Computed values

Task: estimate the DFT-r2SCAN result for the (112) Zr4IrCu surface (space group I422, no. 97).
Answer: E_vac − E_F 3.7 eV

Task: estimate the DFT-r2SCAN result for NaLi2BO3 (space group Pmmn, no. 59).
Answer: volume 10 Å³/atom
In experiments on NaLi2BO3 (P21/c), the volume is 9.78 Å³/atom (diffraction).

Task: estimate the DFT-r2SCAN result for the (100) MgNi4Zn8 surface (space group I4/mmm, no. 139) (no spin).
Answer: surface energy per unit area 1.4 J/m²

Task: estimate the r²SCAN+rVV10 result for KAlO2 (potassium aluminate) (space group I-42d, no. 122).
Answer: formation energy from the elements -2.8 eV/atom
When KAlO2 (Pbca) is measured, the formation enthalpy is -1141 kJ/mol (298 K).

Task: estimate the DFT-r2SCAN result for Ca4ZrN4 (space group P-1, no. 2).
Answer: shear modulus 44 GPa and Young's modulus E 113 GPa

Q: What does r²SCAN+rVV10 give for Ag2BeSiS4 (space group Pc, no. 7)?
A: The volume is 19 Å³/atom.

Q: What does r²SCAN+U (on a learned potential's structures, which DFT didn't relax again where its forces were small, with any size correction from that potential's own relaxations) give for LuWO4 (space group P2/c) (remark: here with no correction for the supercell's size)?
A: The diffusion barrier of oxygen vacancies along the easiest route is 0.63 eV.

Q: What does DFT-r2SCAN give for ordered CuIn0.5Ga0.5S2 (space group I-4, no. 82)?
A: The high-frequency dielectric constant ε_∞ (r2SCAN) is 7.66.

Task: estimate the DFT-r2SCAN result for C14 SrMg2.
Answer: shear modulus 18 GPa and Young's modulus E 44 GPa

Q: What does DFT-r2SCAN give for CsNa5Hg3 (space group Cmcm, no. 63)?
A: The mass density is 4.46 g/cc, the E_compound − E_competing phases is 39 meV per atom, the cohesive energy E_c is 0.98 eV/atom and the total DOS at the Fermi energy is 0.47 per eV per atom.

Task: estimate the r²SCANh result for wurtz-stannite AgCd2GaS4.
Answer: calculated bandgap energy 2.2 eV
When AgCd2GaS4 (Pmn21) is measured, the band gap is 2.28 eV (single crystal, 297 K, optical absorption edge).

Q: What does the study of adsorption in HSE06 (starting from r²SCAN's structures) give for the (10-10) Nb2AlC MAX phase surface?
A: The ΔE_H* (HSE06) is -0.65 eV.

Q: What does r²SCAN+rVV10 give for Sc5GaTe4 (space group I4/m, no. 87)?
A: The net magnetic moment μ is 0.0 μB per atom.

Q: What does DFT-r2SCAN give for Fe2Ir (space group P4/mmm, no. 123)?
A: The B_0 is 228 GPa.

Q: What does DFT-r2SCAN give for the (01-14) surface of Mn5Co6Ge (space group P-3m1)?
A: The E_vac − E_F is 4.4 eV.

Task: estimate the DFT-r2SCAN result for chalcopyrite copper gallium telluride (space group I-42d, no. 122).
Answer: mass density 5.90 g/cc, E_compound − E_competing phases -36 meV per atom and cohesive energy E_c 3.16 eV/atom
As measured, it has a density of 5.99 g/cm³ (chalcopyrite) and a cohesive energy of 3.239 eV per atom (heat of atomization).

Q: What does r²SCAN+U give for Rb2NiO2 (space group I4/mmm, no. 139)?
A: The largest atom-resolved magnetic moment is 1.35 Bohr magnetons, the μ_0M_s is 0.00 T and the energetic preference for ferromagnetism over the lowest-lying alternative ordering is -4 meV per magnetic atom.

Task: estimate the DFT-r2SCAN result for NaLaPdO3 (space group P-1, no. 2).
Answer: volume 15 Å³/atom

Task: estimate the band alignment (HSE06, as a correction to r²SCAN+rVV10) result for the (101) GaAlTeO6 surface (space group P42nm, no. 102) (against: GaAs) (remark: about 0.9 eV more on a face of like energy).
Answer: HSE06 valence band offset (hole barrier) from GaAs at the most stable surface 3.01 eV

Q: What does DFT-HSE06 give for BaHgO2 (space group R-3m, no. 166)?
A: The calculated smallest valence-to-conduction band separation at the same k-point is 4.01 eV and the calculated E_g^SOC is 3.94 eV.

Task: estimate the r²SCAN+rVV10 result for RbBiSe2 (space group R-3m, no. 166).
Answer: formation energy from the elements -0.9 eV/atom

Task: estimate the r²SCANh result for Ba8Sr7CdTi16O48 (space group I4mm).
Answer: calculated E_g^SOC 3.12 eV, mass density 5.63 g/cc and E_compound − E_competing phases 21 meV per atom

Task: estimate the DFT-r2SCAN result for DyHf4Ru5 (space group R-3m, no. 166) (remark: 4f moments left out).
Answer: net magnetic moment μ 0.0 μB per atom

Task: estimate the DFT-r2SCAN result for Zr4GaN2 (space group P63/mmc, no. 194).
Answer: formation energy from the elements -1.3 eV/atom

Q: What does DFT-r2SCAN give for the (112) LaZn2Al2 surface (space group I4/mmm, no. 139)?
A: The E_vac − E_F is 3.7 eV.

Task: estimate the DFT-r2SCAN result for the (001) VCr2B4 surface (space group Immm, no. 71) (no spin).
Answer: E_vac − E_F 4.1 eV

Q: What does DFT-r2SCAN give for the (211) Co3AgN surface (space group Pm-3m, no. 221)?
A: The surface energy per unit area is 1.9 J/m².

Task: estimate the DFT-r2SCAN result for the (010) Hf2Ti3Ge4 surface (space group Pnma, no. 62).
Answer: surface energy per unit area 1.8 J/m²

Task: estimate the derived from HSE06, and from the study of doping limits (r²SCAN+rVV10, against HSE06's band edges) result for Ge3TeSe2 (space group Cm, no. 8).
Answer: energy span from the hole-doping limit to the electron-doping limit 0.73 eV

Q: What does r²SCAN+D4 give for TaS5 (space group P21/m)?
A: The shear modulus is 17 GPa and the Young's modulus E is 43 GPa.

Q: What does DFT-r2SCAN give for the (011) surface of Zr54Os17 (space group Immm)?
A: The surface energy per unit area is 2.0 J/m².

Q: What does DFT-r2SCAN give for Rb2UO4 (rubidium uranate) (space group I4/mmm, no. 139)?
A: The net magnetic moment μ is 0.0 μB per atom.